Simulation summary

Task: estimate the HSE06 result for Cr2HfO9Sr3 (space group C2).
Answer: electronic permittivity 5.35, refractive index 2.31, birefringence 0.155, reflectance below the gap 0.157 and electronic polarisability 25.5 Å³ per formula unit

Experiment gives Tl3AsSe3 (R3m) a refractive index of 3.15 (single crystal, at 3390 nm, light polarisation listed as perpendicular, [100] acoustic wave).
Task: estimate the r2SCAN and r2SCAN+rVV10 result for thallium arsenic selenide (Tl3AsSe3) (space group R3m).
Answer: electronic permittivity 10.6, ionic permittivity 13.4, refractive index 3.25, birefringence 0.218, reflectance below the gap 0.280 and electronic polarisability 36.6 Å³ per formula unit

Task: estimate the HSE06 result for Ca2MoO6Ti (space group P-1).
Answer: electronic permittivity 6.60, refractive index 2.57, birefringence 0.530, reflectance below the gap 0.193 and electronic polarisability 18.0 Å³ per formula unit

Q: What does r2SCAN and r2SCAN+rVV10 give for GeNO2 (space group Pm)?
A: The electronic permittivity is 2.58, the ionic permittivity is 2.21, the refractive index is 1.61, the birefringence is 0.147, the reflectance below the gap is 0.054 and the electronic polarisability is 4.67 Å³ per formula unit.

Q: What does HSE06 give for CsCuUSe3 (space group Cmcm)?
A: The electronic permittivity is 5.88, the refractive index is 2.43, the birefringence is 0.518, the reflectance below the gap is 0.173 and the electronic polarisability is 25.7 Å³ per formula unit.

Task: estimate the r²SCAN result for SrCaB5O9Cl·H2O (space group P1).
Answer: electronic permittivity 2.76, ionic permittivity 7.81, refractive index 1.66, birefringence 0.031, reflectance below the gap 0.062 and electronic polarisability 18.4 Å³ per formula unit

Q: What does r²SCAN give for GaNbO12P2S (space group Cc) (remark: has imaginary modes)?
A: The electronic permittivity is 3.06, the refractive index is 1.75, the birefringence is 0.050, the reflectance below the gap is 0.074, the electronic polarisability is 22.4 Å³ per formula unit and the highest polar longitudinal frequency is 1347 cm-1.

Q: What does r²SCAN give for SrAl2O(BO3)2 (space group R-3c)?
A: The electronic permittivity is 2.36, the refractive index is 1.54, the birefringence is 0.070, the reflectance below the gap is 0.045, the electronic polarisability is 12.5 Å³ per formula unit and the highest polar longitudinal frequency is 1406 cm-1.

Q: What does r2SCAN+rVV10 and HSE06 give for Cu2MoO7Se (space group P2_1/c)?
A: The electronic permittivity is 3.85, the refractive index is 1.96, the birefringence is 0.173, the reflectance below the gap is 0.106, the electronic polarisability is 17.0 Å³ per formula unit and the highest polar longitudinal frequency is 961 cm-1.

When BiFeO3 (R3c) is measured, the refractive index is 2.6 (film, at 635 nm, transmission). When BiFeO3 (R3c) is measured, the size of the birefringence is 0.34 (at 550 nm, optically negative, 297 K, retardation measured on an oblique cut).
Q: What does PBEsol+U give for T-phase bismuth ferrite (remark: has imaginary modes)?
A: The electronic permittivity is 7.41, the refractive index is 2.72, the birefringence is 0.136, the reflectance below the gap is 0.214, the electronic polarisability is 10.7 Å³ per formula unit and the highest polar longitudinal frequency is 681 cm-1.

Task: estimate the r²SCAN result for Ca2La3O14Sb3 (space group R-3m).
Answer: electronic permittivity 3.93, ionic permittivity 12.5, refractive index 1.98, birefringence 0.029, reflectance below the gap 0.109 and electronic polarisability 36.1 Å³ per formula unit

Q: What does r²SCAN give for CaMgS2 (space group R-3m)?
A: The electronic permittivity is 4.80, the ionic permittivity is 7.89, the refractive index is 2.19, the birefringence is 0.008, the reflectance below the gap is 0.139 and the electronic polarisability is 10.8 Å³ per formula unit.

Q: What does r²SCAN give for Bi6O16P2Zr (space group C2)?
A: The electronic permittivity is 4.68, the ionic permittivity is 32.6, the refractive index is 2.16, the birefringence is 0.123, the reflectance below the gap is 0.135 and the electronic polarisability is 47.0 Å³ per formula unit.

Task: estimate the HSE06 result for CuGe4O12Tb2 (space group P-1).
Answer: electronic permittivity 3.23, refractive index 1.80, birefringence 0.071, reflectance below the gap 0.081 and electronic polarisability 25.7 Å³ per formula unit

Q: What does HSE06 give for CsNaTe (space group P4/nmm)?
A: The electronic permittivity is 3.95, the refractive index is 1.99, the birefringence is 0.027, the reflectance below the gap is 0.109 and the electronic polarisability is 14.0 Å³ per formula unit.

Experiment gives WO3 (amorphous) a refractive index of 2.19 (film, at 550 nm, sputtered without substrate bias, low packing density). Experiment gives WO3 (phase not stated) an electronic permittivity of 5 (298 K, evaporated film).
Task: estimate the r²SCAN result for WO3 (space group P21/c).
Answer: electronic permittivity 5.22, ionic permittivity 68.3, refractive index 2.28, birefringence 0.276, reflectance below the gap 0.153 and electronic polarisability 7.64 Å³ per formula unit

Q: What does r2SCAN+U+rVV10 and HSE06 give for manganese(II) perrhenate (MnRe2O8) (space group C2/m)?
A: The electronic permittivity is 3.28, the ionic permittivity is 2.51, the refractive index is 1.81, the birefringence is 0.100, the reflectance below the gap is 0.083 and the electronic polarisability is 16.5 Å³ per formula unit.

Task: estimate the r2SCAN+U and HSE06 result for Ag3FeO8V2 (space group C2/c).
Answer: electronic permittivity 4.91, ionic permittivity 9.84, refractive index 2.22, birefringence 0.014, reflectance below the gap 0.143 and electronic polarisability 24.3 Å³ per formula unit

Q: What does HSE06 give for OSeZn2 (space group I-42d)?
A: The electronic permittivity is 5.52, the refractive index is 2.35, the birefringence is 0.035, the reflectance below the gap is 0.162 and the electronic polarisability is 9.42 Å³ per formula unit.

Experiment gives BaP2O6 (amorphous) a refractive index of 1.5899 (at 546.1 nm).
Q: What does r²SCAN give for beta-barium metaphosphate?
A: The electronic permittivity is 2.66, the ionic permittivity is 5.00, the refractive index is 1.63, the birefringence is 0.005, the reflectance below the gap is 0.057 and the electronic polarisability is 10.8 Å³ per formula unit.

Measurements on ZnGeN2 (alloy, P63mc) find a refractive index of 2.35 (film, at 632.8 nm, rutile prism coupling).
Q: What does r²SCAN give for ZnGeN2 (space group I-42d)?
A: The electronic permittivity is 5.62, the ionic permittivity is 4.47, the refractive index is 2.37, the birefringence is 0.011, the reflectance below the gap is 0.165 and the electronic polarisability is 6.56 Å³ per formula unit.

Task: estimate the r²SCAN result for CsCN7 (space group P212121).
Answer: electronic permittivity 2.56, ionic permittivity 2.28, refractive index 1.60, birefringence 0.100, reflectance below the gap 0.053 and electronic polarisability 11.9 Å³ per formula unit

Q: What does r2SCAN and HSE06 give for O6SrTeV (space group P-31c)?
A: The electronic permittivity is 3.66, the ionic permittivity is 8.19, the refractive index is 1.91, the birefringence is 0.292, the reflectance below the gap is 0.098 and the electronic polarisability is 13.9 Å³ per formula unit.

In experiments on AsCa2O12W2Y (I41/a), the refractive index is 1.92 (paraniite-(Y), single crystal, at 589 nm, along c).
Q: What does r²SCAN give for AsCa2O12W2Y (space group I4_1/a)?
A: The electronic permittivity is 3.71, the ionic permittivity is 9.66, the refractive index is 1.93, the birefringence is 0.025, the reflectance below the gap is 0.100 and the electronic polarisability is 25.5 Å³ per formula unit.